compound & symmetry & system & theory & remark & result & observed \\
\hline
Ba3SrNb2O9 & P-3m1, trigonal & uniaxial strain ∥ [11-20]: +1.2% & B3PW91 & - & theoretical smallest valence-to-conduction band gap at the same k-point 4.767 eV & - \\
Cs3MoO3F3 & R3 & - & AM05 & - & theoretical smallest valence-to-conduction band gap at the same k-point 4.068 eV & - \\
Cs4KCuO2Se & P4/mmm, tetragonal & - & HSE06 & - & theoretical smallest valence-to-conduction band gap at the same k-point 2.093 eV & - \\
CdGe5O6 & - & 2D sheet & r2SCAN+rVV10 & - & theoretical smallest valence-to-conduction band gap at the same k-point 1.488 eV & - \\
CaAgBi & P63mc, hexagonal & - & HSE06 & - & theoretical smallest valence-to-conduction band gap at the same k-point 0.208 eV & - \\
stannite-type Cu2CdGeTe4 & - & (001) in-plane biaxial strain of -1.2% & HSE06 & - & theoretical smallest valence-to-conduction band gap at the same k-point 0.756 eV; strain energy 1.681 meV atom⁻¹; average in-plane stress (σ_xx + σ_yy)/2 (tensile > 0) -0.770 GPa & - \\
C8H28F10N4O2Ti2 & P21/c, monoclinic & - & HSE06 & not the ground state & theoretical smallest valence-to-conduction band gap at the same k-point 2.231 eV; largest local spin magnetic moment μ_spin 0.000 μB & - \\
Al3LuSc2O9 & P3m1, trigonal & - & HSE06 & - & theoretical smallest valence-to-conduction band gap at the same k-point 3.713 eV & - \\
Zn4SSe2Te & R3m, rhombohedral & - & PBEsol & - & theoretical smallest valence-to-conduction band gap at the same k-point 0.357 eV & - \\
CsInTlBi & R3m, rhombohedral & at the lattice parameters of CsLiTlBi & PBEsol & - & theoretical smallest valence-to-conduction band gap at the same k-point 0.216 eV & - \\
N2O & Pnma, orthorhombic & shear strain of +1.12% between the [001] and [100] directions & HSE06+D3 & - & theoretical smallest valence-to-conduction band gap at the same k-point 7.726 eV; strain energy 0.020 meV atom⁻¹; stress in shear 0.041 GPa & - \\
WSSe & Pm, monoclinic & - & HSE06 & - & theoretical smallest valence-to-conduction band gap at the same k-point 1.711 eV & WSSe (alloy, P63/mmc): optical gap 1.77 eV (1 layer, micro-photoluminescence peak) \\